We ran PBEsol on Fe6GaSn (space group P4/mmm) (+1.5% shear strain between [100] and [001]) and found that its mean distance to the nearest neighbour is 2.536 Å, its shortest distance from Sn to its first shell of neighbours is 2.617 Å and its longest distance from Sn to its first shell of neighbours is 2.669 Å.

When a two-dimensional crystal of MoWS4 (uniaxial strain of +3% in the sheet plane, transverse to the shortest primitive vector) is calculated with PET-OMat-S (machine-learned potential), the lowest optical phonon at the zone centre (negative if imaginary) is 139.2 cm⁻¹.

We ran GFN1-xTB (tight binding) on tetragonal AlInP2 (space group P-4m2, tetragonal) (-1% strain applied along the [001] axis) and found that its volume is 24 Å³ per atom.

When Tl3AsO3 (space group R3m) is calculated with PBEsol, the volume is 20 Å³ per atom.

We ran PBE on orthorhombic Sn2Au2CuAg (space group Cmcm, orthorhombic) and found that its density of states within about 0.4 eV of the Fermi level is 0.339 states/eV per atom.

We ran HSEsol on a two-dimensional crystal of HfSeTe and found that its electron affinity is 4.7 eV.

When SnGeSe2 (space group Pmc21) (+1% uniaxial strain along [100]) is calculated with GLLB-SC, the theoretical band gap is 1.3 eV.

We ran GFN1-xTB (tight binding) on anatase TiO2 (-2% equibiaxial strain in (110)) and found that its volume is 10 Å³ per atom. Experiment gives unstrained TiO2 (I41/amd) a volume of 11.35 Å³/atom (298 K, diffraction).

When orthorhombic HfGeTi2O8 (space group Pmm2, orthorhombic) (-2% equibiaxial strain in (001)) is calculated with r2SCAN+rVV10, the volume is 11 Å³ per atom.

When orthorhombic NbLaPb2O6 (space group Pmm2, orthorhombic) (-1% strain applied along the [001] axis) is calculated with PBE, the energy relative to the unstrained cell is 0.197 meV/atom and the uniaxial stress, positive in tension is -0.344 GPa.

We ran WC on Ta2MoLi (space group Fm-3m) and found that its density of states at the Fermi level is 0.832 states/eV per atom.

We ran AM05 on Pb6C5Ge (space group P3m1) (at 4.5 GPa) and found that its theoretical band gap is 0.0 eV.